First-principles data

rock-salt europium sulfide, U: 6.6
functional: r2SCAN+U
volume in r2SCAN+U: 26.76 Å³ per atom
coupling of the nearest spins in r2SCAN+U (positive if ferromagnetic): 0.730 meV
sum of one spin's couplings in r2SCAN+U: 4.8 meV
Curie-Weiss temperature in r2SCAN+U: 24 K
measured: volume = 26.58 Å³/atom (diffraction), Curie-Weiss temperature = 19 K